{"compound": "SnGe7SSe7", "space_group": "Pm", "system": "+1.5% uniaxial strain along [001]", "method": "r²SCAN", "direction-averaged hole mass mh (harmonic mean) [m_0]": 0.408}
{"compound": "LuScGaN3", "space_group": "I4mm", "method": "PBE", "remark": "doubtful: it includes the strain energy of another functional's geometry", "formation energy from the elements [eV per atom]": -1.12}
{"compound": "wurtzite InSb", "space_group": "P63mc", "system": "-1.5% uniaxial strain along [1-100]", "method": "PBEsol", "volume per atom [Å³/atom]": 34.4, "expt.": "unstrained InSb (F-43m): volume = 33.85 Å³/atom (diffraction)"}
{"compound": "K3Cl2Br", "space_group": "Immm", "method": "WC", "volume per atom [Å³/atom]": 32.5}
{"compound": "C2TiZr", "space_group": "Pmmn, No. 59", "method": "PBE", "DOS near EF (about ±0.2 eV) [states/eV per atom]": 0.152}
{"compound": "Ga6SSe5", "space_group": "Cm, No. 8", "method": "HSE06@PBE", "calculated lowest direct band-gap energy E_dir [eV]": 1.657}
{"compound": "GaInN2", "space_group": "P3m1, No. 156", "system": "-1% (0001) biaxial strain", "method": "HSE06@PBE", "calculated lowest direct band-gap energy E_dir [eV]": 1.351, "expt.": "In0.5Ga0.5N (alloy, wurtzite, P63mc): band gap = 1.75 eV (film, 295 K, optical absorption)"}
{"compound": "SnS2", "space_group": "I-42d", "system": "+2.4% shear strain between [001] and [110]", "method": "revPBE", "effective mass of electrons [m_0]": 0.31}
{"compound": "Ge4Si7Sn", "space_group": "Cm, No. 8", "system": "uniaxial [010] strain of +2.25%", "method": "LDA", "effective mass of electrons [m_0]": 0.31}
{"compound": "CsCl-type LaHg", "space_group": "Pm-3m", "method": "r²SCAN", "volume per atom [Å³/atom]": 29.7, "expt.": "volume = 28.85 Å³/atom (diffraction)"}
{"compound": "Cd2MgSe4Sn", "space_group": "C2/m, No. 12", "system": "P = 12 GPa", "method": "PBE", "unit-cell parameter a [Å]": 12.79, "lattice constant b [Å]": 3.892, "c-axis lattice parameter [Å]": 6.759, "calculated density [g/cm^3]": 6.864, "mean nearest-neighbour distance [Å]": 2.706}
{"compound": "ZrSSe", "system": "sheet", "method": "PBEsol", "lowest Γ-point phonon frequency excluding acoustic modes (imaginary reported as negative) [cm-1]": 112.5}
{"compound": "Al10MoW", "space_group": "P312, No. 149", "system": "uniaxial [11-20] strain of +1%", "method": "PBEsol", "volume per atom [Å³/atom]": 15.3}
{"compound": "WMoS3Se", "space_group": "Cm", "system": "-1.5% biaxial strain in the (100) plane", "method": "PBE+D3(BJ)", "volume per atom [Å³/atom]": 17.5}
{"compound": "S2Se2SnV", "space_group": "P3m1, No. 156", "system": "uniaxial [1-100] strain of -4.5%", "method": "r2SCAN+rVV10", "net spin moment [Bohr magnetons per atom]": 0.18}
{"compound": "SSeZn2", "space_group": "P3m1, No. 156", "system": "P3m1 ordering, 38% unlike pairs", "method": "PBEsol", "unit-cell parameter a [Å]": 3.885, "c-axis lattice parameter [Å]": 25.46, "calculated density [g/cm^3]": 4.826, "mean nearest-neighbour distance [Å]": 2.356}
{"compound": "GeSi7", "space_group": "P-43m, No. 215", "system": "under biaxial strain of -2.25% in the (001) plane, other dimensions fixed", "method": "PBE", "lowest Γ-point phonon frequency excluding acoustic modes (imaginary reported as negative) [cm-1]": 109.1}
{"compound": "Ba2AuSbSe4", "space_group": "Pmmm", "method": "PBEsol", "volume per atom [Å³/atom]": 30.0}
{"compound": "CoNb", "space_group": "Pm-3m, No. 221", "system": "uniaxial [111] strain of +1%", "method": "PBEsol", "DOS near EF (about ±0.4 eV) [states/eV per atom]": 1.145, "maximum spin magnetic moment on a single atom [μB]": 1.127, "E(ε) − E(0) [meV atom⁻¹]": 0.555, "uniaxial stress (tension positive) [GPa]": 1.426}
{"compound": "Cu2NiSn", "space_group": "F-43m", "method": "PBE", "DOS near EF (about ±0.2 eV) [states/eV per atom]": 0.389, "average Fermi velocity [10⁵ m/s]": 8.424, "c11 [GPa]": 129.5, "c12 [GPa]": 129.8, "c44 [GPa]": 69.54}
{"compound": "SnSi5Ge6", "space_group": "C2", "method": "GFN1-xTB (tight binding)", "calculated band-gap energy [eV]": 0.37}
{"compound": "O6SnSrTi2", "space_group": "Amm2, No. 38", "method": "HSE06", "calculated lowest direct band-gap energy E_dir [eV]": 3.050}
{"compound": "rock-salt FNa", "space_group": "Fm-3m, No. 225", "method": "WC", "direction-averaged hole mass mh (harmonic mean) [m_0]": 2.322}
{"compound": "Co3NiCu2", "space_group": "Cm", "system": "-2% uniaxial strain along [010]", "method": "PBE", "net spin moment [Bohr magnetons per atom]": 0.91}